Calculated properties

| formula | space group | system | theory | remark | result | experimental value |
|---|---|---|---|---|---|---|
| GeSi11 | P3m1 | - | DFT (PBEsol) | - | Hill-averaged shear modulus G$_H$ 60.82 GPa; polycrystalline Young's modulus (Hill) 149.4 GPa; elastic stiffness constant C$_{11}$ 180.3 GPa; elastic stiffness constant C$_{12}$ 52.13 GPa; elastic stiffness constant C$_{13}$ 42.94 GPa | - |
| vacancy-ordered double perovskite K$_2$SnCl$_6$ | Fm-3m, No. 225 | - | SevenNet-0 (machine-learned potential) | - | atomic volume 30 Å³/atom | volume = 27.64 Å³/atom (diffraction) |
| Ga1 N1 | - | - | DFT (r2SCAN) | - | atomic volume 11 Å³/atom | volume = 11.52 Å³/atom (diffraction) |
| InBBi2 | R3m | - | DFT (PBE) | - | E$_{form}$ 0.5 eV per atom | - |
| Bi1 O6 Sr2 Ta1 | Pmm2, No. 25 | - | r2SCAN+rVV10 | - | electron effective mass m* 2.81 m₀ | - |
| Al1 Cl3 | - | two-dimensional crystal, +2% biaxial strain in its plane | DFT (PBEsol) | - | E$_{strain}$ 4.993 meV atom⁻¹; mean in-plane 2D stress (positive = tensile) 1.006 N/m | - |
| Pb2ZrSnO6 | Pmm2 | - | DFT (PBE) | - | E$_{form}$ -1.9 eV per atom | - |
| Ni5 Ti1 | F-43m, No. 216 | - | DFT (LDA) | - | E$_{form}$ -0.3 eV per atom | - |
| Lu2Zn17 | R-3m | +2.4% biaxial strain in the (0001) plane | DFT (PBEsol) | - | density of electronic states g(E) within roughly 0.4 eV on either side of the Fermi level 0.239 states/eV per atom; E$_{strain}$ 10.73 meV atom⁻¹; mean biaxial stress (tension positive) 4.537 GPa | - |
| Ge7 Se1 Te6 | R3, No. 146 | - | DFT (PBEsol) | - | E$_{form}$ -0.1 eV per atom | - |
| Ca1 O3 Ru1 | Pm-3m, No. 221 | on the lattice of CaSnO3 | DFT (LDA) | - | net magnetization 0.3 μB per atom | - |
| B2 FeCo | Pm-3m | - | PBE+rVV10L | - | density of electronic states g(E) within roughly 0.2 eV on either side of the Fermi level 0.720 states/eV per atom; Fermi velocity averaged over the Fermi surface 3.853 10⁵ m/s; spin polarization ratio near the Fermi energy -56.43 %; maximum site-projected spin moment 2.778 μ_B | ordered moment = 3 μB (CuZn type, for Fe, ordered state) |
| Al3 N8 V3 | R-3m, No. 166 | - | PET-MAD-S 1.6+D3(BJ) (machine-learned potential) | - | B$_0$ 227 GPa | - |
| L12 Fe3Ni | Pm-3m | - | DFT (r2SCAN) | - | atomic volume 12 Å³/atom | - |
| cubic BaZrO$_3$ | - | -1.5% biaxial strain in the (001) plane | DFT (r2SCAN) | doubtful | hole eff. mass (directional harmonic avg.) 1.237 m₀ | - |
| Li2ClI | R-3m | - | GW (G0W0 from PBE) | - | theoretical electronic band gap 5.3 eV | - |
| As2 Sn1 Zn1 | P3m1, No. 156 | - | PET-OMat-S (machine-learned potential) | - | elastic stiffness constant C$_{44}$ 19.63 GPa; Hill-averaged Poisson ratio 0.282; longitudinal wave velocity of the polycrystalline aggregate 3.988 km/s; speed of sound (shear waves, polycrystal) 2.197 km/s; θ$_D$ from the mean sound velocity 244.7 K | As2 Sn1 Zn1 (I-42d): transverse speed of sound = 2.49 km/s; As2 Sn1 Zn1 (chalcopyrite, I-42d): Debye temperature = 271 K (calorimetric, 0 K value, low-temperature specific heat) |
| Al3 As5 In3 P1 | P3m1, No. 156 | +3% biaxial strain in the (0001) plane | PET-OMAD-S (machine-learned potential) | - | E$_{strain}$ 17.03 meV atom⁻¹; mean biaxial stress (tension positive) 3.486 GPa | - |
| cooperite (PtS) | - | +1% biaxial strain in the (100) plane | PET-OMAD-S (machine-learned potential) | - | atomic volume 18 Å³/atom | unstrained PtS (P42/mmc): volume = 18.36 Å³/atom (diffraction) |
| In1 N2 Sc1 | Imma, No. 74 | - | DFT (PBEsol) | - | crystal density 6.563 g/cm³; average nearest-neighbor distance 2.253 Å; cell parameter a 6.487 Å; b-axis lattice constant 9.102 Å; c 6.438 Å | - |
| Ba2 S1 Se1 | P4/mmm, No. 123 | +3.6% biaxial strain in the (001) plane | DFT (PBE) | - | E$_{strain}$ 23.22 meV atom⁻¹; mean biaxial stress (tension positive) 2.644 GPa | - |
| Si8CGe7 | Amm2 | +1% uniaxial strain along [100] | DFT (PBEsol) | - | atomic volume 20 Å³/atom | - |
| TaPtAl2 | Pmc21 | +1% uniaxial strain along [001] | DFT (PBEsol) | - | atomic volume 16 Å³/atom | - |
| Fe2 O6 Pb1 Sn1 | P4/mmm, No. 123 | at 1.5 GPa | DFT (PBEsol) | - | atomic volume 11 Å³/atom | - |